Calculated properties

HSE06@PBE gives rhombohedral AgNCO (space group R3m) (on the lattice of NaNCO) a theoretical minimum direct energy gap of 3.309 eV.
GGA-PBE gives CuAu-ordered GaAlAs2 (space group P-4m2) (+1.6% uniaxial strain along [001], other dimensions held) a theoretical minimum direct energy gap of 0.942 eV.
HSE06@PBE predicts that SrF2 (space group Fm-3m) (on the lattice of HgF2) has a theoretical minimum direct energy gap of 9.877 eV.
GLLB-SC gives rock-salt SrTe (space group Fm-3m) (-3% uniaxial strain along [001], other dimensions held) a theoretical minimum direct energy gap of 3.849 eV. Measurements on unstrained SrTe (Fm-3m) find a smallest direct gap of 3.6 eV (optical spectroscopy).
r²SCAN predicts that Cd2ZnS3 (space group P3m1) has a theoretical minimum direct energy gap of 1.635 eV.
WC predicts that zinc-blende ZnS (space group F-43m) (at 3 GPa) has a theoretical minimum direct energy gap of 2.197 eV. Experiment gives ZnS (sphalerite, F-43m) at ambient pressure a band gap of 3.54 eV (298 K).
HSE06@PBE gives BeZnS2 (space group P3m1) (+1.5% biaxial strain in the (0001) plane) a theoretical minimum direct energy gap of 4.487 eV.
PBE+rVV10L predicts that 2H-SnS2 (space group P-3m1) has a theoretical minimum direct energy gap of 1.818 eV. In experiments on SnS2 (P-3m1), the smallest direct gap is 2.88 eV (CdI2 type, single crystal, forbidden direct transitions, optical absorption).
GGA-PBE predicts that rhombohedral GeTe (+2% biaxial strain in the (0001) plane) has a theoretical minimum direct energy gap of 0.740 eV.
HSE06@PBE gives rutile GeO2 (space group P42/mnm) (at 4 GPa) a theoretical minimum direct energy gap of 3.640 eV. Measurements on GeO2 (rutile, P42/mnm) at ambient pressure find an optical gap of 5.35 eV (direct-allowed transition).
B3PW91 predicts that tetragonal Sn2GeSi (space group P-4m2) (+1.2% biaxial strain in the (001) plane) has a theoretical minimum direct energy gap of 0.158 eV.
GGA-PBE predicts that rock-salt CaSe (space group Fm-3m) (+1.5% uniaxial strain along [001]) has a theoretical minimum direct energy gap of 2.966 eV. As measured, unstrained CaSe (NaCl type, Fm-3m) has a smallest direct gap of 4.9 eV (single crystal, 2 K, direct gap at X point).
PBE0 predicts that trigonal GaBP2 (space group P3m1) has a theoretical minimum direct energy gap of 2.557 eV.
PBEsol+D3(BJ) gives Rb3Sb (space group Fm-3m) (on the lattice of K3Sb) a theoretical minimum direct energy gap of 1.604 eV. Experiment gives unstrained Rb3Sb (β, Fm-3m) a band gap of 1.0 eV.
r²SCAN predicts that Cs2GeF6 (space group Fm-3m) has a theoretical minimum direct energy gap of 7.269 eV.
HSE06@PBE gives zinc-blende GaAs (at 2 GPa) a theoretical minimum direct energy gap of 1.501 eV. Measurements on GaAs (F-43m) at ambient pressure find a band gap of 1.4 eV (300 K).
PBE0@PBE predicts that AlB3N4 (space group P-4m2) (-1.5% biaxial strain in the (100) plane) has a theoretical minimum direct energy gap of 5.327 eV.
GW (G0W0@PBE) predicts that CaC2-I (space group I4/mmm) has a theoretical minimum direct energy gap of 4.333 eV.
DFT-LDA gives MgHgSe2 (space group R3m) a theoretical minimum direct energy gap of 0.327 eV.
HSE06@PBE predicts that rhombohedral InAlO3 (space group R3m) (-1% biaxial strain in the (0001) plane) has a theoretical minimum direct energy gap of 4.295 eV.
GW (G0W0@PBE) predicts that wurtzite GaN (space group P63mc) (-2.25% biaxial strain in the (0001) plane) has a theoretical minimum direct energy gap of 3.227 eV. When unstrained GaN (P63mc) is measured, the band gap is 3.4 eV (bulk).
HSE06@PBE predicts that rhombohedral RbYS2 (space group R-3m) (+0.8% biaxial strain in the (0001) plane) has a theoretical minimum direct energy gap of 4.053 eV.
LDA (VWN) predicts that CaZn2P2 (space group P-3m1) (-2% uniaxial strain along [0001]) has a theoretical minimum direct energy gap of 0.748 eV.
HSE gives cubic BaF2 (space group Fm-3m) (at 7.5 GPa) a theoretical minimum direct energy gap of 9.482 eV. Measurements on BaF2 (Fm-3m) at ambient pressure find a smallest direct gap of 11.0 eV (far-UV reflectance).
HSE predicts that K2S (space group Fm-3m) has a theoretical minimum direct energy gap of 3.647 eV.
GW (G0W0@PBE) gives antifluorite Na2Se (space group Fm-3m) (-3% uniaxial strain along [001]) a theoretical minimum direct energy gap of 3.634 eV.
PBEsol0 predicts that HgTe (space group F-43m) (at 4 GPa) has a theoretical minimum direct energy gap of 0.360 eV. When HgTe (zincblende, F-43m) at ambient pressure is measured, the band gap is 0.0 eV (298 K, zero-gap, direct).
GGA-PBEsol predicts that ceria (CeO2) (space group Fm-3m) (at 6 GPa) has a theoretical minimum direct energy gap of 2.140 eV. Measurements on CeO2 (fluorite, Fm-3m) at ambient pressure find a smallest direct gap of 3.37 eV (powder, diffuse reflectance).
r²SCAN predicts that trigonal ScInN2 (space group P3m1) has a theoretical minimum direct energy gap of 1.514 eV.
GW (G0W0@PBEsol) gives c-BAs (-1.2% biaxial strain in the (111) plane) a theoretical minimum direct energy gap of 3.907 eV. In the lab, unstrained BAs (F-43m) shows a smallest direct gap of 4.12 eV (298 K, ellipsometry).
HSE predicts that tetragonal PbTiO3 (at 10 GPa) has a theoretical minimum direct energy gap of 2.817 eV.
HSE gives trigonal Rb2PtC2 (space group P-3m1) a theoretical minimum direct energy gap of 1.746 eV.